Formula & Symmetry & Case & Theory & Result & experimental value \\
\hline
C & Fd-3m & -1.5% biaxial strain in the (110) plane & PBEsol & volume 5 Å³ per atom & unstrained C (Fd-3m): volume 5.67 Å³/atom (323 K, diffraction) \\
Ti$_2$CSi MAX phase & - & under biaxial strain of +1% in the (0001) plane & HISS & softest optical mode frequency at q = 0 (negative if unstable) 126.3 cm⁻¹ & - \\
CrCo$_2$Zn & Fm-3m & - & TM & magnetic moment per atom 0.5 Bohr magnetons per atom & - \\
Sn$_3$SiGe$_4$ & Amm2 & under biaxial strain of -0.5% in the (100) plane & r2SCAN & longest Si–neighbour distance in the first coordination sphere 2.594 Å; strain along the (100) plane normal 0.278 % & - \\
rock-salt aluminium nitride & - & under biaxial strain of -0.5% in the (001) plane & LC-ωPBE & calculated bandgap energy 11.6 eV & unstrained AlN (hexagonal): band gap 6.2 eV (300 K, direct) \\
KNCO & R3m & - & HSE06+BSE & ground-state direct-exciton binding energy 2.443 eV; lowest bright exciton energy 3.668 eV; n$_{BSE}$(589 nm) 1.557 & - \\
SrTiF6 & R-3m & - & r2SCAN & softest optical mode frequency at q = 0 (negative if unstable) -47.12 cm⁻¹; orientationally averaged electronic relative permittivity ε$_r$,∞ 2.518; zero-frequency electronic refractive index (directional average) 1.587 & - \\
ZnCdGa$_4$O$_8$ & C2/m & - & r2SCAN & softest optical mode frequency at q = 0 (negative if unstable) 78.09 cm⁻¹; orientationally averaged electronic relative permittivity ε$_r$,∞ 4.160; zero-frequency electronic refractive index (directional average) 2.040 & - \\
thallium hafnium bromide (Tl$_2$HfBr$_6$) & C2/m & - & PBEsol & formation energy from the elements -1.3 eV atom⁻¹ & - \\
LiGaSeS & I2$_1$2$_1$2$_1$ & - & SevenNet-0 (machine-learned potential) & volume 22 Å³ per atom & - \\
SrBi$_2$O$_4$ & R-3m & [11-20] axis strained uniaxially by +3% & CHGNet 0.3.0+D3(BJ) (machine-learned potential) & volume 18 Å³ per atom & - \\
Nb2GaC & R3m & - & PBEsol & volume 14 Å³ per atom & - \\